kagome Bi₅Ti₃Cs | r²SCAN+rVV10 | volume 30.2 Å³/atom
tetragonal UPaTe₈ (P4/mcc, tetragonal) | r2SCAN | volume 36.8 Å³/atom
orthorhombic Ac₂SrS₄ (Cmcm, orthorhombic) | r2SCAN | volume 30.5 Å³/atom
orthorhombic Pd₂B (Pnma, orthorhombic) | r2SCAN | volume 12.6 Å³/atom [measured: Pd2B (Pnnm): volume = 12.47 Å³/atom (diffraction)]
trigonal tin diselenide (SnSe₂) (P-3m1, trigonal) | PBE | volume 30.3 Å³/atom [measured: volume = 25.64 Å³/atom (diffraction)]
trigonal CrNiKF₆ (P-31c, trigonal) | r²SCAN+U+rVV10 | volume 14.7 Å³/atom
orthorhombic Co₂Rb₂O₅ (Cmce, orthorhombic) | r²SCAN+U | volume 19.9 Å³/atom
tetragonal Os₅Ta₂TiB₂ (P4/mbm, tetragonal) | PBE | volume 13.4 Å³/atom